Simulation summary

| crystal | space group | case | measured | functional | remark | result |
|---|---|---|---|---|---|---|
| Cd2SeTe | P3m1 | (11-20) surface, 9.1 Å film | - | GGA-PBE | - | surface energy 0.17 J/m² |
| ZrTi2C | P63/mmc | - | - | GGA-PBEsol | - | energy of formation -0.50 eV per atom |
| Bi2MnTe4 | - | sheet | - | GGA-PBE | - | electron affinity 4.03 eV |
| Ge2LiN3 | Cmc21, #36 | (110)-oriented surface, slab thickness = 9.6 Å | - | HSE06+D3(BJ) | - | ionization potential 6.48 eV |
| GaBP2 | R3m | neutral P vacancy (next to 3 B and 1 Ga), 28-atom cell | - | r²SCAN | - | largest spin moment on one atom 0.054 μB |
| MoSeTe | P3m1 | sheet, 2 layers | - | PET-OMat-S+D3(BJ) (machine-learned potential) | - | cleavage energy 0.59 J/m² |
| CuAu-ordered In0.5Ga0.5Sb | P-4m2, #115 | - | - | GGA-PBEsol | doubtful | shear modulus (Hill average) 19.11 GPa; Young's modulus (Hill average) 50.47 GPa; elastic constant C11 65.80 GPa; elastic constant C12 38.70 GPa; elastic constant C13 35.35 GPa; elastic constant C33 70.58 GPa |
| GeNi3Pd3Si2 | P-6, #174 | - | - | GGA-PBE | - | density of states within about 0.4 eV of the Fermi level 0.254 states/eV per atom |
| rhombohedral Bi2Se3 | - | - | Bi2Se3 (rhombohedral, R-3m): Young's modulus = 58.6 GPa (298 K, 360 nm polycrystalline (001)-oriented film on sapphire, nanoindentation) | PET-MAD-S 1.6+D3(BJ) (machine-learned potential) | - | shear modulus (Hill average) 19.17 GPa; Young's modulus (Hill average) 48.43 GPa; elastic constant C11 71.48 GPa; elastic constant C12 21.10 GPa; elastic constant C13 21.69 GPa; elastic constant C33 43.16 GPa |
| ordered PdAs1.5P0.5 | P1, #1 | - | - | LDA | - | energy of formation -0.33 eV per atom |
| La3LuO6 | Cm | (010) surface, 5.8 Å film | - | HSE | doubtful: the cell's symmetry or starting geometry may have kept it from a lower structure | calculated band gap 3.57 eV |
| CoNi2Si6 | P-3m1 | (11-20) surface, 3.8 Å film | - | GGA-PBE | doubtful | density of states within about 0.2 eV of the Fermi level 0.456 states/eV per atom |
| delafossite PdCoO2 | R-3m | (11-20) surface, 5.7 Å film | - | GGA-PBE | - | mean distance to the nearest neighbour 1.892 Å; distance between the film's outermost nuclei 4.257 Å; shortest distance between two atoms 1.842 Å |
| fcc Ni | - | substitutional cadmium (Cd_Ni), 1-in-27 replacement | - | r²SCAN | - | density of states within about 0.4 eV of the Fermi level 1.191 states/eV per atom; spin polarisation near the Fermi level -72.32 %; net spin moment of the cell 17.37 μB; largest spin moment on one atom 0.779 μB |
| NbVAsP | Imm2 | (100) surface, 8.3 Å film | - | SevenNet-0 (machine-learned potential) | - | surface energy 1.61 J/m² |
| orthorhombic InS | - | (001)-oriented surface, slab thickness = 7.9 Å | bulk InS (orthorhombic, Pnnm): smallest direct gap = 2.58 eV (single crystal, 10 K, optical absorption) | r2SCAN+D4 | - | calculated smallest direct gap 1.752 eV |